First-principles data

Q: What does DFT-LDA give for Ta3WS8 (Imm2, #44)?
A: The volume is 17.3 Å³ per atom.

Q: What does MACE-MPA-0 (machine-learned potential) give for Mg3Zn2CdSe6 (P31m)?
A: The volume is 26.5 Å³ per atom.

Task: estimate the DFT (PBEsol) result for Pb2SbVO6 (Amm2).
Answer: volume 12.9 Å³ per atom

Task: estimate the DFT (PBEsol) result for Ga7YP8 (P3m1, #156).
Answer: volume 21.2 Å³ per atom

Q: What does DFT (PBEsol) give for Li2Cr3TeO8 (R-3m, #166) (+1.5% biaxial strain in the (10-10) plane)?
A: The volume is 11.0 Å³ per atom.

Task: estimate the DFT-LDA result for HfPtSe4 (C2/m, #12) (-2.4% biaxial strain in the (100) plane).
Answer: volume 21.7 Å³ per atom

Task: estimate the DFT (PBEsol) result for HfTiN2 (P-6m2, #187).
Answer: volume 10.4 Å³ per atom

Q: What does DFT-LDA give for ZrWSiN (R3m, #160) (at 10 GPa)?
A: The volume is 13.1 Å³ per atom.

Task: estimate the DFT (PBEsol) result for TaV2N3 (Cm).
Answer: volume 9.2 Å³ per atom

Task: estimate the PET-OMAD-S (machine-learned potential) result for Ta2VN3 (P-6, #174) (-0.8% uniaxial strain along [1-100]).
Answer: volume 10.5 Å³ per atom

Task: estimate the EAM (force field) result for TiCu (P-6m2) (-0.8% biaxial strain in the (0001) plane) (remark: doubtful: it relaxed to a cell whose proportions differ from the given one's by over 8%).
Answer: volume 14.9 Å³ per atom
When unstrained TiCu (P4/mmm) is measured, the volume is 14.08 Å³/atom (diffraction).

Q: What does PET-MAD-S 1.6 (machine-learned potential) give for Hf2TiCN2 (Pm, #6)?
A: The volume is 11.3 Å³ per atom.

Task: estimate the revPBE result for tetragonal perovskite PbTiO3 (-1.2% biaxial strain in the (100) plane).
Answer: volume 14.2 Å³ per atom
As measured, unstrained PbTiO3 (P4mm) has a volume of 12.67 Å³/atom (158 K, diffraction).

Task: estimate the r2SCAN meta-GGA result for BaSrTi2O6 (P4mm, #99).
Answer: volume 12.4 Å³ per atom

Task: estimate the r2SCAN meta-GGA result for ScLuAl2O6 (P21/c) (at 3 GPa).
Answer: volume 10.9 Å³ per atom

Task: estimate the r2SCAN meta-GGA result for Rb5CuSe3 (P-62m, #189) (+1% biaxial strain in the (11-20) plane).
Answer: volume 40.5 Å³ per atom

Task: estimate the MACE-MPA-0 (machine-learned potential) result for MgSO4 (Cmcm, #63).
Answer: volume 11.5 Å³ per atom
As measured, it has a volume of 10.96 Å³/atom (4 K, diffraction).

Q: What does DFT-LDA give for MoNi (P4/mmm, #123) (+0.8% biaxial strain in the (001) plane)?
A: The volume is 12.5 Å³ per atom.

Task: estimate the DFT (PBEsol) result for CoNi4Si10 (I4/mmm, #139) (+1% biaxial strain in the (001) plane).
Answer: volume 13.1 Å³ per atom

Task: estimate the DFT (PBE) result for Cs3CuF5 (P4/mbm, #127) (+1.5% uniaxial strain along [110]).
Answer: volume 24.1 Å³ per atom

Q: What does EAM (force field) give for Ni3Fe (I4/mmm, #139)?
A: The volume is 10.5 Å³ per atom.
Experiment gives Ni3Fe (Pm-3m) a volume of 11.14 Å³/atom (diffraction).

Task: estimate the PET-OMat-S (machine-learned potential) result for Fe3TlTe3 (P6_3/m, #176) (+1% uniaxial strain along [0001]).
Answer: volume 24.4 Å³ per atom
When unstrained Fe3TlTe3 (P63/m) is measured, the volume is 22.84 Å³/atom (diffraction).

Q: What does DFT (PBEsol) give for Ta3CN2 (P63/mmc)?
A: The volume is 10.9 Å³ per atom.

Q: What does LAK give for SnSi7Ge8 (P-4m2, #115) (at 6 GPa)?
A: The volume is 21.6 Å³ per atom.